Computed values

compound & symmetry & case & functional & remark & work function [eV] & experiment \\
\hline
trigonal NbTa$_2$C$_3$ & P$\bar{3}$m1 & (10$\bar{1}$0) facet, 10.9-Å-thick slab & GGA-PBEsol & - & 4.25 & - \\
ZrTiGeSi3 & C2 & (100) surface, 4.3 Å film & GGA-PBE & - & 4.07 & - \\
monoclinic ordered TiSi$_{0.5}$Ge$_{0.5}$ & C2/m & (1 0 0) facet, 4.3-Å-thick slab & GGA-PBEsol & - & 3.72 & - \\
η2-AlCu & C2/m & (100) surface, 6.0 Å film & r²SCAN & - & 4.24 & - \\
tetragonal Al$_2$AgTi & P4/mmm & (1 1 0) facet, 10.2-Å-thick slab & GGA-PBEsol & - & 4.36 & - \\
tetragonal Al$_2$NiRh & P4/mmm & (1 1 0) facet, 4.2-Å-thick slab & GGA-PBE & - & 4.77 & - \\
monoclinic NiCoSi$_4$ & C2/m & (1 0 0) facet, 6.2-Å-thick slab & GGA-PBE & - & 4.98 & - \\
ZrTiSe4 & P2/m & sheet, 2 layers & r²SCAN+D3(BJ) & - & 5.48 & - \\
monoclinic TaHfTe$_4$ & P2/m & sheet, number of layers: 1 & r²SCAN+D3(BJ) & - & 4.52 & - \\
HfS$_2$ (hafnium(IV) sulfide) & - & neutral vacancy on the hafnium sublattice in a sheet, cell size N$_{atoms}$ = 36 & GGA-PBEsol & - & 6.59 & - \\
trigonal CuCo & P$\bar{3}$m1 & (10$\bar{1}$0) facet, 6.5-Å-thick slab & GGA-PBE & - & 4.05 & - \\
cubic Cd$_3$Ca & Pm$\bar{3}$m & (1 1 1) facet, 10.5-Å-thick slab & GGA-PBEsol & - & 3.35 & - \\
orthorhombic ordered PdGe$_{0.5}$Si$_{0.5}$ & Pmc2$_1$ & (0 1 0) facet, 18.8-Å-thick slab & GGA-PBE & - & 4.34 & - \\
rhombohedral CuAu$_6$ & R$\bar{3}$m & (11$\bar{2}$0) facet, 7.3-Å-thick slab & GGA-PBEsol & - & 5.02 & - \\
hexagonal Lu (lutecium) & P6$_3$/mmc & (0001) facet, 10.7-Å-thick slab & r²SCAN+D3(BJ) & - & 3.52 & Lu (hcp, P63/mmc): work function = 3.3 eV \\
Al (aluminium) & - & (111) film, with a thickness of about 12 Å & DFT-LDA & - & 4.24 & - \\
orthorhombic ordered Zr$_{0.5}$Ti$_{0.5}$Si$_2$ & Amm2 & (0 1 0) facet, 3.6-Å-thick slab & optB88-vdW & - & 4.54 & - \\
Heusler SnCo$_2$Ti & - & (1 1 0) facet, 6.4-Å-thick slab & GGA-PBEsol & - & 4.41 & - \\
trigonal SnInAgCu & P3m1 & (11$\bar{2}$0) facet, 4.3-Å-thick slab & GGA-PBEsol & - & 4.31 & - \\
Co$_3$PtPd$_2$O$_6$ & - & (100) film, around 13 Å in thickness, indices relative to the ordered structure's axes & GGA-PBE & - & 5.13 & - \\
hexagonal molybdenum monophosphide & - & (11$\bar{2}$0) facet, 8.1-Å-thick slab & GGA-PBE & - & 4.54 & - \\
InSb & Pmmn & (010) surface, 9.1 Å film & GGA-PBE & - & 4.45 & InSb (F-43m): work function = 4.77 eV (300 K, photoelectric emission) \\
2H graphite (carbon) & - & sheet, 2 monolayers & r²SCAN+rVV10 & doubtful & 4.32 & C (graphene, P63/mmc): work function = 4.6 eV (monolayer) \\
cubic NiCu$_3$ & Pm$\bar{3}$m & (1 1 1) facet, 6.1-Å-thick slab & GGA-PBE & - & 4.79 & - \\